Task: estimate the GW (G₀W₀@PBE) result for LaScO3 in P3m1 (pressure: 4.5 GPa).
Answer: computed direct band gap 5.693 eV
Measurements on LaScO3 (Pnma) at ambient pressure find a band gap of 6.0 eV (onset of optical conductivity).

Q: What does GLLB-SC give for Si5Ge3 in P-43m (+2.4% biaxial strain parallel to (111), zero out-of-plane strain)?
A: The computed direct band gap is 0.811 eV.

Task: estimate the PW91 result for an atomically thin sheet of SnSb2Te4.
Answer: computed direct band gap 0.840 eV

Q: What does PBE0 give for CdZnO2 in P3m1 (+1.5% shear, axes [0001] and [1-100])?
A: The computed direct band gap is 1.963 eV.

Q: What does DFT-HSE06 give for rock-salt LiBr in Fm-3m (at 15 GPa)?
A: The computed direct band gap is 7.410 eV.
Experimentally, LiBr (NaCl structure, Fm-3m) at ambient pressure has a band gap of 7.95 eV.

Q: What does SCAN give for beta-quartz GeO2 in P6_222?
A: The computed direct band gap is 3.623 eV.
Experimentally, GeO2 (rutile, P42/mnm) has a band gap of 4.6 eV.

Q: What does DFT-HSE06 give for an atomically thin sheet of WMoS4 (remark: doubtful: the k-points may have missed a band edge, or a crossing of bands)?
A: The computed direct band gap is 0.349 eV.

Q: What does GW (G₀W₀@PBEsol) give for Mg2TiGeO6 in R3?
A: The computed direct band gap is 5.458 eV.

Task: estimate the PBEsol0 result for Li2CuTeS3I in Cm.
Answer: computed direct band gap 2.861 eV

Task: estimate the PBE+D3(BJ) result for AlIn5P6 in Cm (fixed AlGa5P6 cell).
Answer: computed direct band gap 1.744 eV

Task: estimate the HSE06@PBE result for an atomically thin sheet of Mo3WS8 (ε_biax = +3.2% in plane).
Answer: computed direct band gap 1.809 eV

Q: What does HSE06@PBE give for Cs2NaBiI6 in Fm-3m?
A: The computed direct band gap is 3.244 eV.

Task: estimate the PBE0@PBE result for YLiS2O8 in Amm2.
Answer: computed direct band gap 8.181 eV

Q: What does r2SCANh give for KHfAsCl2 in P-6m2?
A: The computed direct band gap is 1.634 eV.

Task: estimate the DFT-HSE06 result for InGaAl4N6 in Cm.
Answer: computed direct band gap 3.635 eV

Q: What does WC give for Y3TaO7 in Cmme?
A: The computed direct band gap is 2.123 eV.

Q: What does DFT-PBEsol give for AgTaO3 in R-3c (uniaxially strained by +3% along [1-100])?
A: The computed direct band gap is 1.805 eV.

Q: What does PBEsol+D3 give for ZnSO4 in F-43m (pressure: 6 GPa)?
A: The computed direct band gap is 5.162 eV.

Q: What does GW (G₀W₀@PBE) give for Li6PAs in P-6m2?
A: The computed direct band gap is 2.815 eV.

Q: What does DFT-PBEsol give for Zn2SSe in P3m1 ((0001) in-plane biaxial strain of +1%)?
A: The computed direct band gap is 1.389 eV.

Task: estimate the DFT-PBEsol result for Ba2ZrTiO6 in P4mm (-3% biaxial strain parallel to (110), zero out-of-plane strain).
Answer: computed direct band gap 2.573 eV

Task: estimate the DFT (LDA) result for Sc4In2GaAlN8 in Cm (+4.5% uniaxial deformation along [010], cell otherwise fixed).
Answer: computed direct band gap 1.070 eV

Q: What does WC give for diamond (C)?
A: The computed direct band gap is 5.591 eV.
In the lab, it shows a smallest direct gap of 7.3 eV (ultraviolet reflectance with Kramers-Kronig analysis).

Q: What does revPBE give for anatase (TiO2) (uniaxially strained by +2% along [001])?
A: The computed direct band gap is 2.412 eV.
Experiment gives unstrained TiO2 (anatase, I41/amd) a smallest direct gap of 3.98 eV (experiment quoted from earlier work).

Task: estimate the HSE06@PBE result for Pb2ZrHfO6 in Pmm2 ((001) in-plane biaxial strain of -2%).
Answer: computed direct band gap 3.913 eV

Q: What does HSE06@PBE give for wurtzite LiCl (pressure: 2 GPa)?
A: The computed direct band gap is 7.419 eV.
As measured, LiCl (Fm-3m) at ambient pressure has a band gap of 9.4 eV.

Task: estimate the HSE06@PBE result for 1T-HfSe2 in P-3m1 ((0001) in-plane biaxial strain of +1%).
Answer: computed direct band gap 2.234 eV
Measurements on unstrained HfSe2 (1T, P-3m1) find a smallest direct gap of 2.02 eV (reflectivity).

Q: What does rev-vdW-DF2 give for ZrSSe in P-3m1?
A: The computed direct band gap is 1.156 eV.

Q: What does DFT-HSE06 give for Al3AsSb2 in P3m1?
A: The computed direct band gap is 1.017 eV.

Task: estimate the HSE06@PBE result for SrNbAsO6 in P312.
Answer: computed direct band gap 4.122 eV

Task: estimate the HSE06@PBE result for CaCdSbI in Pmm2 (pressure: 1 GPa).
Answer: computed direct band gap 1.944 eV

Task: estimate the DFT-PBE result for GaAlN2 in Pm.
Answer: computed direct band gap 2.787 eV